At the DFT-PBEsol level, Cd4Hg4S7Se (Pm) shows a V/N of 26 A^3/atom.

According to PET-MAD-S 1.6+D3(BJ) (machine-learned potential), N8Si5Ti (I-4, no. 82) has a V/N of 10 A^3/atom.

At the PET-MAD-S 1.6 (machine-learned potential) level, B1 yttrium mononitride shows a V/N of 15 A^3/atom. In experiments on it, the volume is 14.65 Å³/atom (diffraction).

According to DFT-PBE, B3CFe16Y4 (P-6m2, no. 187) has a V/N of 13 A^3/atom.

According to DFT-r2SCAN, 15R-zinc sulphide has a V/N of 20 A^3/atom. As measured, it has a volume of 19.85 Å³/atom (15-layer polytype, diffraction).

At the PET-OMat-S (machine-learned potential) level, Pb2SeTe (R-3m) shows a V/N of 33 A^3/atom.

At the r²SCAN+rVV10 level, LaLi4Rb (P6/mmm, no. 191) (-2% [0001] uniaxial strain) shows a V/N of 36 A^3/atom.

According to PET-OMAD-S+D3(BJ) (machine-learned potential), titania (P3121, no. 152) ((0001) biaxial strain, ε = -1%) has a V/N of 16 A^3/atom. Experimentally, unstrained TiO2 (P42/mnm) has a volume of 10.41 Å³/atom (diffraction).

At the DFT-PBEsol level, PdSeTe (P21/c, no. 14) (remark: doubtful: this method may have relaxed the cell to another structure than the given one) shows a V/N of 22 A^3/atom.

According to Stillinger-Weber (force field), Cd2SSe (P3m1) (-1% biaxial strain in the (0001) plane) has a V/N of 26 A^3/atom.

According to PET-OMat-S (machine-learned potential), CoPtRuSi6 (P-3m1, no. 164) (0% unlike-species pairs, P-3m1 ordering) has a V/N of 15 A^3/atom.

At the PET-OMAD-S (machine-learned potential) level, O6PbSrTa2 (P4/mmm, no. 123) shows a V/N of 13 A^3/atom.

According to PET-OMat-S (machine-learned potential), alpha-Sn2P2O7 (P21/c) (-1.5% biaxial strain in the (001) plane) has a V/N of 16 A^3/atom. As measured, unstrained Sn2P2O7 (P-1) has a volume of 15.19 Å³/atom (293 K, diffraction).

According to DFT-r2SCAN, AlGa4InSb6 (P3m1, no. 156) has a V/N of 30 A^3/atom.

At the DFT-PBE level, C2CrTi (P4/mmm, no. 123) shows a V/N of 9 A^3/atom.

At the PET-OMAD-S (machine-learned potential) level, CoGa5Y (P4/mmm, no. 123) ((001) biaxial strain, ε = +1.5%) shows a V/N of 17 A^3/atom.

According to SCAN, B1 gallium(III) nitride has a V/N of 9 A^3/atom. Measurements on GaN (P63mc) find a volume of 11.52 Å³/atom (diffraction).

At the DFT (LDA) level, Co3NiSi8 (R-3m, no. 166) shows a V/N of 12 A^3/atom.

At the PET-OMat-S (machine-learned potential) level, BST50 (I4mm, no. 107) ((100) biaxial strain, ε = +2%) shows a V/N of 13 A^3/atom.

According to DFT-PBE, BaHfNbO6Sr (P4/nmm, no. 129) has a V/N of 14 A^3/atom.

At the GFN1-xTB (tight binding) level, As2B4NP (Pmm2, no. 25) shows a V/N of 14 A^3/atom.

According to r²SCAN+D4, AuSb2 (Fm-3m) has a V/N of 26 A^3/atom. In experiments on it, the volume is 24.57 Å³/atom (diffraction).

At the CHGNet 0.3.0 (machine-learned potential) level, Hg2La (P6/mmm, no. 191) shows a V/N of 27 A^3/atom. Experimentally, it has a volume of 25.83 Å³/atom (diffraction).

At the MACE-MPA-0 (machine-learned potential) level, MgCdZnO3 (Imm2) (-1.5% uniaxial strain along [100]) shows a V/N of 14 A^3/atom.

At the DFT-PBE level, AgW3 (P2/m, no. 10) (under an applied pressure of 2.5 GPa) shows a V/N of 16 A^3/atom.

At the CHGNet 0.3.0 (machine-learned potential) level, BaCdO3Sr (Imm2, no. 44) shows a V/N of 18 A^3/atom.

According to DFT-PBEsol, TaNbO5 (Pmc21) (-3% uniaxial strain along [100]) has a V/N of 12 A^3/atom.

According to GFN1-xTB (tight binding), AlBIn6N8 (P-42m, no. 111) has a V/N of 15 A^3/atom.

According to DFT-PBE, paraelectric LN has a V/N of 11 A^3/atom. In the lab, LiNbO3 (R-3c) shows a volume of 10.29 Å³/atom (diffraction).

According to LAK, GaBP2 (R3m) has a V/N of 16 A^3/atom.

According to DFT-r2SCAN, BInN2 (Cm, no. 8) (+3% [010] uniaxial strain) has a V/N of 12 A^3/atom.

According to DFT-PBE, NbRh (Pmma, no. 51) has a V/N of 16 A^3/atom. In the lab, NbRh (Pmma) shows a volume of 15.25 Å³/atom (diffraction).